Task: estimate the DFT (r2SCAN) result for PbSnSSe (space group R3m) (at 3 GPa).
Answer: mean atomic volume 25.6 Å3/atom

Q: What does r²SCAN+SOC give for Ta2Nb4C3N3 (space group P3m1)?
A: The mean atomic volume is 10.9 Å3/atom.

Task: estimate the LAK result for Sr2CN2BrI (space group Cm).
Answer: mean atomic volume 26.2 Å3/atom

Task: estimate the hybrid DFT (HSE06) result for Mo2Ru4IrAl (space group R-3m).
Answer: mean atomic volume 14.0 Å3/atom

Q: What does DFT (r2SCAN) give for GaTaO4 (space group F-43m)?
A: The mean atomic volume is 25.0 Å3/atom.

Q: What does MACE-MPA-0 (machine-learned potential) give for TaAgGa2 (space group P4/mmm)?
A: The mean atomic volume is 16.5 Å3/atom.

Q: What does DFT-PBEsol give for Ce2O2S (space group P-3m1)?
A: The mean atomic volume is 17.6 Å3/atom.

Task: estimate the hybrid DFT (HSE06) result for RhIr2 (space group I4/mmm).
Answer: mean atomic volume 13.8 Å3/atom

Task: estimate the DFT (r2SCAN) result for BeHgZn3S3Te2 (space group Cm).
Answer: mean atomic volume 22.8 Å3/atom

Task: estimate the DFT (r2SCAN) result for InAl3PSb3 (space group R3m) (-2% uniaxial strain along [11-20]).
Answer: mean atomic volume 28.2 Å3/atom

Q: What does PET-OMat-S (machine-learned potential) give for InAlP2 (space group I-42d) (+1.5% biaxial strain in the (001) plane)?
A: The mean atomic volume is 23.7 Å3/atom.

Q: What does OFR2 give for ScAgZnAl (space group F-43m) (+2% biaxial strain in the (001) plane)?
A: The mean atomic volume is 16.8 Å3/atom.

In experiments on unstrained BaBiO3 (R-3), the volume is 16.52 Å³/atom (diffraction).
Q: What does PET-OMat-S (machine-learned potential) give for rhombohedral BaBiO3 (+0.8% uniaxial strain along [0001])?
A: The mean atomic volume is 17.3 Å3/atom.

Task: estimate the rSCAN result for Cs2AsF5 (space group I4mm).
Answer: mean atomic volume 22.5 Å3/atom

Q: What does r²SCAN+rVV10 give for HfTiSe2Te2 (space group P-3m1) (+1.5% uniaxial strain along [11-20])?
A: The mean atomic volume is 26.3 Å3/atom.

Q: What does MACE-MPA-0 (machine-learned potential) give for HfRu2Ga (space group Immm)?
A: The mean atomic volume is 15.4 Å3/atom.

In the lab, unstrained BaBr2 (Pnma) shows a volume of 33.90 Å³/atom (diffraction).
Q: What does DFT (r2SCAN) give for hexagonal BaBr2 (+1.5% uniaxial strain along [1-100])?
A: The mean atomic volume is 34.4 Å3/atom.

Task: estimate the DFT (r2SCAN) result for BaCaF2Br2 (space group P4mm).
Answer: mean atomic volume 22.5 Å3/atom

Q: What does TM give for Sc3Pd2Zn3Si (space group P-62m)?
A: The mean atomic volume is 16.7 Å3/atom.

Q: What does WC give for CsBrF2 (space group Pnnm) (+0.5% biaxial strain in the (010) plane)?
A: The mean atomic volume is 25.7 Å3/atom.

Task: estimate the HISS result for V4MoAl (space group P4/mmm).
Answer: mean atomic volume 13.6 Å3/atom

Task: estimate the DFT (r2SCAN) result for HfMoSi2C4 (space group P3m1) (+1% biaxial strain in the (0001) plane).
Answer: mean atomic volume 12.5 Å3/atom

Task: estimate the DFT (r2SCAN) result for TiCu4Al3 (space group I4/mmm).
Answer: mean atomic volume 13.2 Å3/atom

Q: What does r²SCAN+D3(BJ)-ATM give for AuLi (space group I41/amd)?
A: The mean atomic volume is 15.2 Å3/atom.

Task: estimate the DFT-PBEsol result for Cr3N2 (space group R-3m) (-0.8% uniaxial strain along [1-100]).
Answer: mean atomic volume 8.5 Å3/atom

Experimentally, HgSe (F-43m) has a volume of 28.07 Å³/atom (diffraction).
Task: estimate the vdW-DF3-opt1 result for cinnabar-type HgSe (space group P3221).
Answer: mean atomic volume 25.9 Å3/atom

Task: estimate the DFT (r2SCAN) result for Ca8Zn3Ag (space group P422).
Answer: mean atomic volume 31.0 Å3/atom

Measurements on PbMoO4 (I41/a) find a volume of 14.88 Å³/atom (diffraction).
Task: estimate the DFT (r2SCAN) result for wulfenite (PbMoO4) (space group I41/a).
Answer: mean atomic volume 15.0 Å3/atom

Q: What does DFT (r2SCAN) give for zinc-blende SiGe (+1.2% biaxial strain in the (110) plane)?
A: The mean atomic volume is 21.7 Å3/atom.

Task: estimate the DFT (r2SCAN) result for Rb2SrCd2S4 (space group C2/m) (+1% biaxial strain in the (001) plane).
Answer: mean atomic volume 29.4 Å3/atom

Q: What does DFT (r2SCAN) give for Mg3SnTe4 (space group I-42m)?
A: The mean atomic volume is 36.6 Å3/atom.

As measured, CaSnO3 (R-3) has a volume of 13.29 Å³/atom (diffraction).
Task: estimate the hybrid DFT (HSE06) result for ilmenite-type CaSnO3.
Answer: mean atomic volume 13.3 Å3/atom